DFT results

## In2SeS (P-6m2)
r2SCAN+rVV10 results
conduction-band effective mass: 0.15 m_0

## beta-bismuth(I) iodide, uniaxially strained by +1% along [100]
PBE+D3(BJ) results
conduction-band effective mass: 0.16 m_0
experimental value: BiI (C2/m): electron mass = 0.15 m_e (2.6e+18 carriers per cm³, in the basal plane, Shubnikov-de Haas cyclotron mass)